We ran HSE06 on LiVN2 [Pna2_1, no. 33] and found that its computed band gap is 2.28 eV.

When Sr2PbO4 [Pbam] is calculated with r²SCAN, the computed band gap is 1.87 eV. As measured, it has a band gap of 1.75 eV (orthorhombic Pbam, powder, 300 K, UV-Vis diffuse reflectance).

We ran HSE06 on AgHgBr3 [P21/m] and found that its computed band gap is 2.24 eV.

When Cu2In2SeS3 [C2, no. 5] is calculated with DD-r2SCANH with spin-orbit coupling, the computed band gap is 0.93 eV. As measured, CuInSe0.5S1.5 (alloy, I-42d) has a band gap of 1.33 eV (film, 295 K, optical transmission).

We ran HSE06 on Sr2CaMoO6 [P21/c] and found that its computed band gap is 3.78 eV. In the lab, it shows an optical gap of 2.7 eV (at room temperature, from the onset of optical absorption).

When CaF2 (calcium difluoride) [Fm-3m, no. 225] is calculated with HSE06, the computed band gap is 9.45 eV. As measured, it has a band gap of 12.1 eV (bulk).

We ran HSE06 on Mg2Cd3Se5 [I-4m2, no. 119] and found that its computed band gap is 2.25 eV.

When CuPtAsS2 [Cmc2_1, no. 36] is calculated with HSE06, the computed band gap is 0.43 eV.

When BiCuOTe (bismuth copper oxytelluride) [P4/nmm, no. 129] is calculated with r2SCANh, the computed band gap is 0.55 eV. In experiments on BiCuOTe (P4/nmm), the band gap is 0.4 eV (approximate value).

When Au3Sb(NO2)4(NO3)16 [P-1, no. 2] is calculated with HSE06+D3, the computed band gap is 3.25 eV.

We ran r²SCAN on Sc5ZrN6 [C2/m, no. 12] and found that its computed band gap is 0.00 eV.

When Ag8Ga7RhO16 [R-3m, no. 166] is calculated with HSE06, the computed band gap is 1.82 eV.

When Sc2Zn3Al3 [Pmmm, no. 47] is calculated with r2SCAN+rVV10, the computed band gap is 0.00 eV.

When ThAsS [P4/nmm, no. 129] is calculated with r2SCAN+rVV10, the computed band gap is 0.00 eV.

When BiScO4 [P2/c, no. 13] is calculated with DD-r2SCANH with spin-orbit coupling, the computed band gap is 3.07 eV.

We ran r2SCANh on Ca15MgGe16N32 [I-4, no. 82] and found that its computed band gap is 3.96 eV.

We ran G0W0 with spin-orbit coupling on Sr8Bi5Br [I-4, no. 82] and found that its computed band gap is 0.81 eV.

We ran vdW-DF-cx on Sr2ZrN2 [P-3m1, no. 164] and found that its computed band gap is 0.00 eV.

When Cu2ZnGeTe2S2 [C2] is calculated with HSE06, the computed band gap is 1.03 eV.

When Sr3(BO3)2 (strontium orthoborate) [C2/m, no. 12] is calculated with r²SCAN, the computed band gap is 4.04 eV.

When Cu2TcCl6 [R-3, no. 148] is calculated with r2SCAN+rVV10, the computed band gap is 0.84 eV.

We ran HSE06 on In3WO7 [Cmcm, no. 63] and found that its computed band gap is 0.00 eV.

When Cu2HgSiTe2Se2 [C2] is calculated with HSE06+D3, the computed band gap is 0.98 eV.

We ran HSE06 on MgMnTe2 [Pna2_1, no. 33] and found that its computed band gap is 3.30 eV.

We ran HSE06 on KAuS [Cmcm] and found that its computed band gap is 2.99 eV.

When BaGd2PtO5 [P4/mbm, no. 127] is calculated with HSE06, the computed band gap is 3.97 eV.

We ran HSE06 on VCu3Si8P12 [P1, no. 1] and found that its computed band gap is 0.47 eV.

We ran HSE06 on Pb2InI5 [I4/mcm, no. 140] and found that its computed band gap is 2.41 eV.

We ran r²SCAN on Ga3O3N [Ima2, no. 46] and found that its computed band gap is 1.65 eV.

We ran an optimally tuned hybrid with spin-orbit coupling on Ag2BeSnTe4 [I-4, no. 82] and found that its computed band gap is 1.02 eV.

When Zr2N [P4_2/mnm, no. 136] is calculated with GGA-PBEsol, the computed band gap is 0.00 eV.

We ran HSE06 on Fe2GeO5 [P-1, no. 2] and found that its computed band gap is 2.94 eV.